| compound | symmetry | case | functional | computed bandgap [eV] | measured |
|---|---|---|---|---|---|
| O6 Si1 Sn2 Zr1 | R3, no. 146 | - | hybrid DFT (HSE06) | 2.88 | - |
| barium scandium bismuth oxide Ba2ScBiO6 | R-3, no. 148 | (0001) plane strained biaxially by +2%, remaining dimensions unchanged | DFT (PBEsol) | 1.66 | - |
| magnesium cadmium zinc oxide MgCdZnO3 | P-3m1, no. 164 | - | HSEsol | 2.59 | - |
| rubidium tin phosphide RbSnP | P3m1, no. 156 | - | LAK | 1.03 | - |
| indium gallium antimonide InGa5Sb6 | R3, no. 146 | -1% biaxial strain parallel to (0001) | r²SCAN0 | 1.43 | - |
| ordered In0.5Ga0.5Sb | P-4m2, no. 115 | shear strain of +3.6% between the [110] and [001] directions | hybrid DFT (HSE06) | 0.27 | unstrained In0.5Ga0.5Sb (alloy, F-43m): band gap 0.43 eV |
| zinc silicate-II | - | P = 6 GPa | mTASK | 4.99 | Zn2SiO4 (willemite, R-3) at ambient pressure: band gap 5.4 eV |
| nickel yttrium selenide NiYSe | Amm2, no. 38 | - | optPBE-vdW | 0.00 | - |
| intermetallic Zr4Ta | P-1, no. 2 | - | vdW-DF3-opt1 | 0.00 | - |
| scandium aluminum nitride ScAl2N3 | I-4m2, no. 119 | -1% uniaxial deformation along [001] | hybrid DFT (HSE06) | 3.60 | - |
| Hf2Zr2S3Se5 | P3m1 | +1.5% biaxial strain in the (0001) plane | HSE06+D3(BJ) | 0.98 | - |
| lithium iodate | P63, no. 173 | - | DFT (PBEsol) | 3.30 | band gap 4.37 eV (room-temperature experimental gap) |